First-principles data

| crystal | symmetry | case | measured | functional | remark | result |
|---|---|---|---|---|---|---|
| NbSe₂ | R3̄m, No. 166 | - | - | optB88-vdW | - | lowest optical phonon frequency at Γ (imaginary shown as negative) 140.7 cm⁻¹ |
| VFe3Se4 | P-43m | - | - | GGA-PBEsol | - | elastic constant C44 5.20 GPa; max. atomic spin moment m_s 2.848 Bohr magnetons; Hill-averaged Poisson ratio 0.359; longitudinal wave velocity of the polycrystalline aggregate 2.827 km s⁻¹; polycrystalline transverse sound velocity 1.325 km s⁻¹; Debye characteristic temperature from elastic data 163.1 K |
| GaIn₂As₂Sb | P3̄m1, No. 164 | - | - | GGA-PBEsol | - | density of states N(E) averaged over approximately E_F ± 0.2 eV 0.473 states/eV per atom; Drude ħω_p (rms average over x, y and z) 6.190 eV; bare in-plane plasma frequency ω_p,ab 6.223 eV; c-axis Drude plasma frequency 6.123 eV; (ρλ)_avg over directions 12.19 10⁻¹⁶ Ω m²; in-plane ρλ product 11.90 10⁻¹⁶ Ω m² |
| Sc2PdCuAl4 | Amm2 | on the lattice of Y2PdCuAl4 | - | GGA-PBEsol | - | electron-phonon resistivity at 300 K 31.7 micro-ohm cm |
| CuCaSr₂ | P4mm, No. 99 | lattice fixed to that of Sr₂CaAu | - | r²SCAN+rVV10 | doubtful | density of states N(E) averaged over approximately E_F ± 0.2 eV 0.920 states/eV per atom; ⟨v_F⟩ 3.314 10⁵ m/s |
| NiAgTe₂ | R3̄m, No. 166 | - | - | GGA-PBEsol | - | electron-phonon resistivity at 300 K 19.7 micro-ohm cm |
| L10 NiFe | P4/mmm | +1.5% biaxial strain in the (110) plane, other dimensions held | - | GGA-PBEsol | - | lowest optical phonon frequency at Γ (imaginary shown as negative) 198.3 cm⁻¹ |
| chalcopyrite AgAlS2 | I-42d | +2% uniaxial strain along [001], other dimensions held | unstrained AgAlS2 (I-42d): band gap = 3.13 eV (single crystal, room-temperature gap) | optB88-vdW | - | calculated band gap E_g 1.88 eV |
| GaBAs₂ | R3m, No. 160 | at 2.5 GPa | - | GGA-PBEsol | - | V/N 17.5 Å³/atom |
| ordered Ga₀.₅Al₀.₅P₀.₇₅Sb₀.₂₅ | P3m1, No. 156 | - | - | SevenNet-0 (machine-learned potential) | without LO-TO splitting | top zone-centre optical mode 396 cm⁻¹ |
| NbHfC₂ | R3̄m, No. 166 | +3% biaxial strain in (112̄0), no Poisson relaxation | - | DFT-LDA | - | ⟨v_F⟩ 6.085 10⁵ m/s; E_strained − E_unstrained 44.40 meV/atom; average in-plane normal stress (+ tensile, − compressive) 19.32 GPa |
| AuVZr₂N | P4/mmm, No. 123 | - | - | r2SCAN meta-GGA | - | calculated band gap E_g 0.00 eV |
| Sc2ZrGaC | P4/mmm | on the lattice of Sc2TiGaC | - | HISS | - | lowest optical phonon frequency at Γ (imaginary shown as negative) 147.4 cm⁻¹ |
| MoHfSi | Ima2, No. 46 | - | - | r2SCAN meta-GGA | - | heat of formation -0.56 eV/atom |
| CoTiGe | P6̄2m, No. 189 | - | - | GGA-PBEsol | - | magnetization M 0.05 μ_B/atom |
| HfGeO₄ | Pmmm, No. 47 | - | - | PET-OMat-S (machine-learned potential) | - | lowest optical phonon frequency at Γ (imaginary shown as negative) 59.06 cm⁻¹; average κ_L at 300 K 8.190 W m-1 K-1; average lattice thermal conductivity of the isotopically pure crystal at 300 K 8.242 W m-1 K-1 |
| NbNaK₂Se₄ | I4̄2m, No. 121 | - | - | r2SCAN meta-GGA | without LO-TO splitting | top zone-centre optical mode 307 cm⁻¹ |
| Rb2PbZnF6 | Fm-3m | on the lattice of Rb2CdZnF6 | - | DD-RSH-CAM | - | calculated direct band gap 8.282 eV |
| Sn₈CoFe₃ | P422, No. 89 | - | - | BEEF-vdW | - | density of states N(E) averaged over approximately E_F ± 0.4 eV 0.808 states/eV per atom; spin polarisation of the electronic states near the Fermi level -7.12 %; max. atomic spin moment m_s 2.231 Bohr magnetons |
| BiK₂OF₅ | I4mm, No. 107 | - | - | r2SCAN meta-GGA | without LO-TO splitting | top zone-centre optical mode 686 cm⁻¹ |
| HgNa₂O₂ | I4/mmm, No. 139 | -1% [100] uniaxial strain | - | GGA-PBEsol | - | E_strained − E_unstrained 0.433 meV/atom; stress along the uniaxial loading direction (positive for tension) -0.717 GPa |
| AlRu₂Nb | Fm3̄m, No. 225 | +0.5% [111] uniaxial strain | unstrained AlRu2Nb (Fm-3m): a = 6.135 Å (diffraction) | r2SCAN meta-GGA | - | cell parameter a 6.159 Å; ρ 9.156 g/cm³; mean nearest-neighbor separation 2.663 Å; shortest Al–X distance (X in the first shell) 2.663 Å; largest Al–ligand distance in the first coordination shell 2.679 Å; mean lateral strain ε_lat -0.138 % |
| BaS₃ | Aea2, No. 41 | +2.4% [010] uniaxial strain | unstrained BaS3 (P21212): volume = 24.16 Å³/atom (diffraction) | GGA-PBEsol | - | V/N 27.1 Å³/atom |
| Pd4InGaAl4 | C2/m | at 9 GPa | - | HISS | - | V/N 15.7 Å³/atom |